Simulation summary

Calculations on La2CoVO6 (P21/c) with PBE yield a V/N of 12.2 A^3/atom.
With HSE06, we obtain for Tl2MgF4 (I4/mmm) a calculated bandgap of 4.81 eV.
With HSE06, we obtain for SrAgTeCl (P4/nmm) a calculated bandgap of 2.38 eV.
Calculations on BiIrS (P213) with r2SCAN+D4 yield a net magnetic moment μ of 0.00 Bohr magnetons per atom.
With r2SCAN+U, we obtain for CsVF3 (Pm-3m) a net magnetic moment μ of 0.00 Bohr magnetons per atom.
Calculations on Hf2FeCo3Si4 (P-4m2) with r²SCAN yield a net magnetic moment μ of 0.00 Bohr magnetons per atom.
Calculations on NaBaPdH3 (P63/mmc) with r2SCANh yield a ΔEf of -0.54 eV atom⁻¹.
With r²SCAN, we obtain for platinum(IV) selenide (P-3m1) a V/N of 23.3 A^3/atom. As measured, it has a volume of 20.18 Å³/atom (diffraction).
Calculations on double perovskite strontium yttrium tantalate with PBE yield a mass density of 6.26 g/cm³, an E_hull (compound itself excluded from the hull) of -28 meV per atom and a crystal binding energy relative to isolated atoms of 6.61 eV atom⁻¹.
With r2SCAN+rVV10, we obtain for LaMn2BiO (Cmcm) a largest atom-resolved magnetic moment of 3.95 μ_B, a magnetisation μ0M of 0.00 T, an unsigned degree of spin polarisation at EF of 0.0 % and an energy by which FM order is favored over the best competing order of -165 meV per magnetic atom.
With r²SCAN, we obtain for Ca2PtAu (Amm2) a net magnetic moment μ of 0.00 Bohr magnetons per atom.
Calculations on B2 LaIn with PBE yield a ΔEf of -0.52 eV atom⁻¹.